## AlAuLi₂N₂ (Pmn2₁)
GGA-PBE results
atomic volume: 12.1 Å³ per atom

## Co₃Cu₃Sn₂ (Amm2), -1.5% biaxial strain in the (001) plane
GGA-PBEsol results
DOS near E_F (about ±0.2 eV): 0.904 states/eV per atom
spin polarization ratio near the Fermi energy: -41.14 %
maximum atom-resolved spin moment: 0.889 Bohr magnetons
strain energy per atom: 5.182 meV atom⁻¹
average in-plane normal stress (+ tensile, − compressive): -4.270 GPa

## NiO₆Sr₃Y (R3̄c)
r²SCAN results
maximum atom-resolved spin moment: 1.040 Bohr magnetons

## AlC₄SiTi₆ (P6̄m2), +3% biaxial strain in the (0001) plane, other dimensions held
GGA-PBE results
average distance from each atom to its closest neighbor: 2.259 Å
min. Al–1NN distance: 2.955 Å
longest Al–neighbour distance in the first coordination sphere: 3.170 Å

## Ta6SnGe (Pm-3), +1% biaxial strain in the (001) plane
GGA-PBEsol results
DOS near E_F (about ±0.2 eV): 1.107 states/eV per atom
strain energy per atom: 2.817 meV atom⁻¹
average in-plane normal stress (+ tensile, − compressive): 3.224 GPa

## WMo3Se3S3Te2 (Pm), +3% biaxial strain in the (001) plane
PBE+D3(BJ) results
longest Mo–neighbour distance in the first coordination sphere: 2.724 Å
relative change in the (001) interplanar spacing: -1.199 %

## A15 AuZr₃ (Pm3̄n), +2% biaxial strain in the (110) plane
optB88-vdW results
calculated E_gap: 0.00 eV
measured: unstrained AuZr3 (Pm-3n): band gap 0 eV (a metal, no gap)

## CGe₃Sn₄ (P4̄3m), at 1.5 GPa
SevenNet-0 (machine-learned potential) results
atomic volume: 25.1 Å³ per atom

## Au₃KS₂ (C2/m)
GGA-PBE results
calculated minimum direct band gap: 1.352 eV

## Au₇InO₄ (C2/m), +2% biaxial strain in the (100) plane
GGA-PBE results
strain energy per atom: 1.003 meV atom⁻¹
average in-plane normal stress (+ tensile, − compressive): 0.455 GPa

## PbF4 (I4/mmm), at 8 GPa
PBE+D3(BJ) results
remark: doubtful
total (electronic + ionic) dielectric constant: 18.1

## PdPtBr4 (Pc)
GGA-PBEsol results
mean bond length between the Br site and its 2 nearest neighbours: 2.439 Å

## wurtzite AlN (P6₃mc), +0.8% biaxial strain in the (11-20) plane
PET-OMat-S (machine-learned potential) results
lowest zone-center optical phonon frequency (negative if imaginary): 232.2 cm^-1

## vacancy-ordered double perovskite Br₆Rb₂Sn (Fm3̄m), +1% biaxial strain in the (110) plane
GGA-PBEsol results
electron effective mass m*: 0.39 mₑ

## C₄Hf₂NbTa (I4/mmm)
PET-OMAD-S (machine-learned potential) results
formation enthalpy: -0.87 eV atom⁻¹

## α-MoTe₂, +2% biaxial strain in the (0001) plane, other dimensions held
rev-vdW-DF2 results
remark: without LO-TO splitting
highest phonon wavenumber at q = 0 (without LO–TO splitting): 280 cm^-1
measured: unstrained MoTe2 (P63/mmc): highest zone-centre phonon 290 cm⁻¹ (micro-Raman)

## Bi₂Se₃, 2D sheet
GGA-PBE results
unit-cell parameter a: 4.180 Å
average distance from each atom to its closest neighbor: 2.923 Å
thickness excluding van der Waals radii: 7.039 Å

## antiperovskite Co₃InN
SevenNet-l3i5 (machine-learned potential) results
atomic volume: 11.4 Å³ per atom

## HfLaNO₂ (Pmma), at 9 GPa
PBE0@PBE results
calculated E_gap: 3.20 eV
measured: HfLaNO2 (Pnma) at ambient pressure: band gap 3.35 eV

## InS (C2/m), -0.5% biaxial strain in the (001) plane
PBE+D3(BJ) results
hole effective mass (harmonic mean over directions): 0.327 mₑ
strain energy per atom: 0.297 meV atom⁻¹
average in-plane normal stress (+ tensile, − compressive): -0.407 GPa

## HgTe₂Zn (P4̄m2), -1.5% uniaxial strain along [110]
Stillinger-Weber (force field) results
lowest zone-center optical phonon frequency (negative if imaginary): 63.51 cm^-1

## zinc-blende SiGe (F-43m), +1.5% biaxial strain in the (001) plane, other dimensions held
WC results
remark: doubtful: the result may have an error that comes from the set-up or the analysis
electron effective mass m*: 0.28 mₑ

## CoNi₃ (I4/mmm), +3% uniaxial strain along [001]
GGA-PBEsol results
atomic volume: 10.5 Å³ per atom

## C₄Hf₃Ti (Cmmm), +3% shear strain between [010] and [100]
PET-MAD-S 1.6 (machine-learned potential) results
strain energy per atom: 5.492 meV atom⁻¹
shear stress τ: 4.943 GPa